{"compound": "VTaO4", "space_group": "Pmma, no. 51", "method": "MACE-MPA-0 (machine-learned potential)", "cell volume per atom [Å³ per atom]": 18.8}
{"compound": "InAlGa2Sb4", "space_group": "Pmm2, no. 25", "method": "r²SCAN", "cell volume per atom [Å³ per atom]": 30.6}
{"compound": "ZnCdHfSnO6", "space_group": "R3", "method": "GGA-PBEsol", "cell volume per atom [Å³ per atom]": 12.0}
{"compound": "hexagonal close-packed Y", "experimental value": "volume = 33.79 Å³/atom (diffraction)", "method": "CHGNet 0.3.0 (machine-learned potential)", "cell volume per atom [Å³ per atom]": 32.9}
{"compound": "MoN", "space_group": "P6_3/mmc, no. 194", "experimental value": "MoN (P63mc): volume = 10.01 Å³/atom (diffraction)", "method": "GGA-PBEsol", "cell volume per atom [Å³ per atom]": 9.8}
{"compound": "Sr2ZrTiO6", "space_group": "P4/mmm, no. 123", "method": "r²SCAN", "cell volume per atom [Å³ per atom]": 13.1}
{"compound": "PbGe", "space_group": "F-43m, no. 216", "method": "GGA-PBEsol", "cell volume per atom [Å³ per atom]": 31.9}
{"compound": "B82-Zr2Al", "method": "GGA-PBEsol", "cell volume per atom [Å³ per atom]": 19.9}
{"compound": "Hf2ZrS4Se2", "space_group": "C2/m, no. 12", "method": "PET-OMAD-S+D3(BJ) (machine-learned potential)", "cell volume per atom [Å³ per atom]": 21.1}
{"compound": "ScInO3", "space_group": "R3c, no. 161", "method": "SevenNet-l3i5 (machine-learned potential)", "cell volume per atom [Å³ per atom]": 12.6}
{"compound": "PtPd2NiSi3Ge", "space_group": "Pm, no. 6", "method": "PET-OMat-S (machine-learned potential)", "cell volume per atom [Å³ per atom]": 14.8}
{"compound": "CoIr3Si4", "space_group": "Pm, no. 6", "method": "PBE+rVV10L", "cell volume per atom [Å³ per atom]": 13.6}
{"compound": "B3N2As", "space_group": "C2/m, no. 12", "method": "GGA-PBE", "cell volume per atom [Å³ per atom]": 10.2}
{"compound": "A7 Sb", "experimental value": "volume = 29.99 Å³/atom (78 K, diffraction)", "method": "LDA", "cell volume per atom [Å³ per atom]": 29.7}
{"compound": "ordered In0.5Ga0.5N", "space_group": "Pmn2_1, no. 31", "method": "MACE-MPA-0+D3(BJ) (machine-learned potential)", "cell volume per atom [Å³ per atom]": 13.4}
{"compound": "LaScO3", "space_group": "P63/mmc", "experimental value": "LaScO3 (Pnma): volume = 13.31 Å³/atom (diffraction)", "method": "MACE-MPA-0 (machine-learned potential)", "cell volume per atom [Å³ per atom]": 15.2}
{"compound": "NbP", "space_group": "I4_1md, no. 109", "method": "GGA-PBEsol", "cell volume per atom [Å³ per atom]": 15.5}
{"compound": "ordered Sc0.6In0.4N", "space_group": "C2/m, no. 12", "method": "SevenNet-0 (machine-learned potential)", "cell volume per atom [Å³ per atom]": 12.1}
{"compound": "VMoCo4", "space_group": "C2/m, no. 12", "method": "PET-OMat-S (machine-learned potential)", "cell volume per atom [Å³ per atom]": 11.7}
{"compound": "GeSi2N4", "space_group": "P2_1/m, no. 11", "method": "GFN1-xTB (tight binding)", "cell volume per atom [Å³ per atom]": 11.8}
{"compound": "TiSiO4", "space_group": "P321", "method": "GGA-PBE", "cell volume per atom [Å³ per atom]": 19.1}
{"compound": "ordered Sc0.5Al0.5N", "space_group": "P4/mmm, no. 123", "method": "WC", "cell volume per atom [Å³ per atom]": 10.0}
{"compound": "ZrPtSi2", "space_group": "Pmn2_1, no. 31", "method": "MACE-MPA-0 (machine-learned potential)", "cell volume per atom [Å³ per atom]": 15.7}
{"compound": "wurtzite-derived MgGeN2", "method": "LDA", "cell volume per atom [Å³ per atom]": 11.5}